Simulation summary

We ran r²SCAN+rVV10 on Pb3 S4 Sr1 [No. 65] and found that its shear modulus μ is 32 GPa and its modulus of elasticity in tension is 81 GPa.

When the (0001) surface of 4H-SnSe2 [P63mc] is calculated with HSE06, as a correction to r²SCAN+rVV10, the ionisation energy calculated with HSE06 is 6.25 eV and the HSE06 electron affinity is 5.45 eV. Measurements on SnSe2 (P-3m1) find an electron affinity of 5.18 eV (n-type).

When O12 V2 Y5 [No. 2] is calculated with r²SCAN+U, the cell volume per atom is 12.7 Å^3/atom.

We ran ensemble Monte Carlo (on r²SCAN's valleys corrected by HSE06) on Ba1 N2 Zr1 [No. 129] (bands: hse06, direction: fastest, kelvin: 300, field: 100, length: 50) (remark: still rising where the simulation ends) and found that its maximum electron drift velocity is 1.93 10⁷ cm/s.

We ran G₀W₀@r²SCAN on As2 Ni2 O8 Sr1 [No. 148] (start: r²SCAN) and found that its QP gap Eg from r2SCAN-based G0W0 is 4.56 eV, its spin-conserving Eg^dir (G0W0/r²SCAN) is 4.69 eV, its spin splitting of the conduction band edge (r2SCAN+G0W0) is 0.00 eV and its spin splitting ΔE_VBM (G₀W₀/r²SCAN) is 0.00 eV.

We ran r2SCAN on the (011) surface plane of F2 Se3 Sn1 Sr2 [No. 62] and found that its specific surface energy is 0.33 J m⁻².

We ran HSE06 on Ga2 S5 [No. 12] and found that its calculated direct band gap is 2.56 eV and its calculated Eg^SOC is 2.13 eV.

When Na2GdCl5 [Pnma] is calculated with an estimate of Ce³⁺'s light (r²SCAN+U ΔSCF and a learned potential's force constants), the estimated Stokes shift of the Ce³⁺ emission is 0.12 eV and the estimated bandwidth of each component of the Ce³⁺ emission doublet at 300 K is 133 meV.

We ran r2SCAN on a dilute Pd solute in Ti4CN3 [Pm-3m] and found that its E_sol(Pd_C) is 3.44 eV, its solution energy of Pd on the C site at saturation is 4.01 eV and its change in supercell volume on replacing one carbon atom with palladium is 13.5 Å^3.

When B at an interstitial site (Bᵢ) in Si4 Ti5 [No. 92] is calculated with r2SCAN, the Eb of one added B atom is -0.86 eV, the lattice volume expansion due to a single boron interstitial is 6.4 Å^3 and the Δμ_tot of the cell upon incorporation of a single B atom is 0.00 μ_B.

We ran r²SCAN+rVV10 on CuIn31Te16S32 [Cm] (remark: the magnetic order is undecided) and found that its total magnetic moment per atom is 0.03 μB/atom.

We ran r2SCAN on the (311) surface plane of Sc5 Se2 [No. 15] and found that its work function φ is 3.25 eV.

We ran r2SCAN on Bi5 Ga2 O12 [No. 12] and found that its formation enthalpy is -1.35 eV/atom.

When In2 O7 V2 [No. 12] is calculated with r²SCAN+U (on a learned potential's structures, which DFT didn't relax again where its forces were small, with any size correction from that potential's own relaxations), the interstitial Cu migration barrier along the lowest-energy path is 0.23 eV.

We ran r2SCAN on CeNb2N4 [Pnma] and found that its formation enthalpy is -1.36 eV/atom.

When Au1 Eu1 Hg2 [No. 63] is calculated with r2SCAN (remark: the magnetic order is undecided), the site magnetic moment (max.) is 6.81 μ_B, the volume magnetization μ0M is 0.00 T, the unsigned degree of spin polarisation at EF is 0.00 % and the ferromagnetic stabilization energy relative to the lowest competing magnetic order is -2 meV per magnetic atom.

When Mg1 Se3 Zn2 [No. 9] is calculated with an optimally tuned hybrid (PBE-based, with a spin-orbit correction), the calculated difference between the minimum direct gap and the fundamental gap with the optimally tuned hybrid functional is 0.00 eV.

We ran r²SCAN+rVV10 on Ba1 O6 Sn1 Sr1 Zr1 [No. 216] and found that its shear modulus μ is 101 GPa and its modulus of elasticity in tension is 252 GPa.

We ran r2SCAN on hexagonal Mg2Ni [P6222] and found that its calculated band gap is 0.00 eV.

When Ge1 Ni2 Zn3 [No. 227] is calculated with r²SCAN+rVV10, the shear modulus μ is 57 GPa and the modulus of elasticity in tension is 152 GPa.

We ran r2SCAN on O at an interstitial site (Oᵢ) in hexagonal indium mononitride and found that its Eb of one added O atom is -0.82 eV, its lattice volume expansion due to a single oxygen interstitial is 11.3 Å^3 and its Δμ_tot of the cell upon incorporation of a single O atom is 0.00 μ_B.

We ran r²SCAN+U+rVV10 on the (10-12) surface of Ni3O(OH)4 [P-3m1] and found that its specific surface energy is 0.91 J m⁻².

When Bi3 Se2 Te2 [No. 12] is calculated with r²SCAN+rVV10, the formation enthalpy is -0.27 eV/atom.

We ran r2SCAN on Cu6 O8 Ta1 [No. 97] and found that its theoretical density is 6.02 g/cc, its signed distance to the hull of all other phases (positive above) is 124 meV per atom, its crystal binding energy relative to isolated atoms is 4.77 eV/atom and its DOS at the Fermi level is 0.31 per eV per atom.

When Ag1 Ga2 Mg5 [No. 140] is calculated with r2SCAN, the compression modulus is 53 GPa.

We ran r2SCAN on Zr5Ge4 [P21/c] (no spin) and found that its theoretical density is 7.13 g/cc, its crystal binding energy relative to isolated atoms is 5.81 eV/atom and its DOS at the Fermi level is 0.577 per eV per atom.

We ran r2SCAN on KAuHg [C2/m] and found that its cell volume per atom is 27.8 Å^3/atom.

When Ag1 Cu1 Ga1 In1 Te4 [No. 82] is calculated with HSE06 with spin-orbit coupling, the difference between the direct and fundamental band gaps (HSE06+SOC) is 0.00 eV and the HSE06 band gap reduction due to spin-orbit coupling is 0.24 eV.

We ran r2SCAN on Pd6 Si1 [No. 15] (treated as non-magnetic) and found that its theoretical density is 10.62 g/cc, its crystal binding energy relative to isolated atoms is 4.51 eV/atom and its DOS at the Fermi level is 0.484 per eV per atom.

We ran PBEsol on Hf2GeN [P63/mmc] and found that its shear modulus μ is 91 GPa and its modulus of elasticity in tension is 235 GPa.

We ran r²SCAN+rVV10 on Mo1 S10 Ta4 [No. 63] (remark: the magnetic order is undecided) and found that its site magnetic moment (max.) is 0.33 μ_B, its volume magnetization μ0M is 0.08 T, its unsigned degree of spin polarisation at EF is 46 % and its ferromagnetic stabilization energy relative to the lowest competing magnetic order is 0.0 meV per magnetic atom.

We ran r2SCAN on Cd1 N1 Sc3 [No. 221] and found that its cell volume per atom is 17.7 Å^3/atom.